ordered Sn$_{0.2}$Si$_{0.8}$ [Cm], -0.5% biaxial strain in the (010) plane / HSE06@PBE / computed smallest direct gap: 1.058 eV
cesium magnesium bromide [P6$_{3}$/mmc] / r2SCAN meta-GGA / computed smallest direct gap: 4.939 eV
alpha-cristobalite silica, +2.4% biaxial strain in the (001) plane / r2SCAN meta-GGA / computed smallest direct gap: 6.011 eV [measured: unstrained SiO2 (P42/mnm): optical gap 8.75 eV (single crystal, 290 K, optical absorption threshold)]
Al$_{2}$ScYN$_{4}$ [P2/m] / GGA-PBEsol / computed smallest direct gap: 0.592 eV
Na2RbBiI6 [Fm-3m] / PBE0 / computed smallest direct gap: 4.084 eV
LaLuAl2O6 [P4/mmm] / PBE0@PBE / computed smallest direct gap: 5.855 eV
ordered In$_{2}$S$_{1.5}$Se$_{1.5}$ [R32], -2.4% biaxial strain in the (10-10) plane / r2SCANh (remark: doubtful: the step to a band edge, which was taken from another method's bands, may not hold here) / computed smallest direct gap: 0.596 eV
ScLaSi$_{2}$O$_{7}$ [C2] / GW (G₀W₀@PBE) / computed smallest direct gap: 7.798 eV
Sb2O5 [P21/c] / B3LYP / computed smallest direct gap: 2.093 eV
wurtzite cadmium telluride, started as wurtzite / HSE06 hybrid DFT / computed smallest direct gap: 1.403 eV [measured: CdTe (wurtzite, P63mc): band gap 1.53 eV (nanostructure, micro-photoluminescence)]
zirconium tetrachloride [P2/c], +1.5% shear strain between [010] and [001] / HSE06@PBE / computed smallest direct gap: 5.195 eV
berlinite (aluminum phosphate), +3% uniaxial strain along [11-20] / PBE0@PBE / computed smallest direct gap: 8.403 eV
CdPbS$_{2}$ [I4/mcm] / GGA-PBEsol (remark: doubtful: the gap is so narrow that the bands may be crossed or inverted) / computed smallest direct gap: 0.076 eV
TiHfPbSrO$_{6}$ [Pmm2] / B3LYP / computed smallest direct gap: 4.782 eV
B2NP [R3m], -1% biaxial strain in the (0001) plane / HSE03 / computed smallest direct gap: 2.119 eV
Pb2AlNbO6 [P4/mmm], -1% biaxial strain in the (001) plane / GGA-PBEsol / computed smallest direct gap: 0.816 eV
hexagonal gallium phosphide, -2% biaxial strain in the (10-10) plane / HSE06@PBE / computed smallest direct gap: 1.935 eV [measured: GaP (P63mc): band gap 2.19 eV (nanostructure, film, 10 K, photoluminescence excitation)]
WMo2Si6 [C222] / PBE0 / computed smallest direct gap: 1.784 eV
GaY$_{5}$N$_{6}$ [P$\bar{6}$m2] / HSE06 hybrid DFT / computed smallest direct gap: 2.000 eV
PtHfS$_{4}$ [P2/m] / HSE06 hybrid DFT / computed smallest direct gap: 1.862 eV
ScGe$_{2}$SbS$_{5}$ [P3m1] / vdW-DF / computed smallest direct gap: 1.002 eV
ordered In$_{0.125}$Al$_{0.875}$N [Pm], on the lattice of GaAl7N8 / GGA-PBE / computed smallest direct gap: 2.743 eV
ordered RuGe$_{0.25}$Si$_{0.75}$ [R3] / HSE06@PBE / computed smallest direct gap: 0.418 eV
trirutile-type lithium hexafluorotitanate, -1.5% biaxial strain in the (001) plane / mBJ / computed smallest direct gap: 5.965 eV
ZrPtS4 [P2/m], -3% biaxial strain in the (100) plane, other dimensions held / PBE+D3(BJ) / computed smallest direct gap: 0.621 eV
ordered InCl$_{0.5}$I$_{0.5}$ [Amm2], +0.75% uniaxial strain along [010] / DFT-LDA / computed smallest direct gap: 0.953 eV
ordered In₀.₅Ga₀.₂₅Al₀.₂₅N [#4], strained +1.5% in shear between [100] and [010] / AM05 / computed smallest direct gap: 0.850 eV
MoW$_{3}$S$_{4}$Te$_{4}$ [P3m1] / rev-vdW-DF2 (remark: doubtful: the gap is so narrow that the bands may be crossed or inverted) / computed smallest direct gap: 0.142 eV
ordered SnS$_{0.5}$Se$_{1.5}$ [P$\bar{3}$m1], at 1 GPa / PBE+D3(BJ) / computed smallest direct gap: 0.829 eV
W4Se5Te3 [P3m1], -1.5% uniaxial strain along [1-100] / PBE+D3(BJ) / computed smallest direct gap: 1.057 eV
Na$_{2}$H$_{2}$SbBr [Pm] / PBE0@PBE / computed smallest direct gap: 2.229 eV
calcite-type aluminum orthoborate, -3% biaxial strain in the (0001) plane / vdW-DF-C09 / computed smallest direct gap: 5.926 eV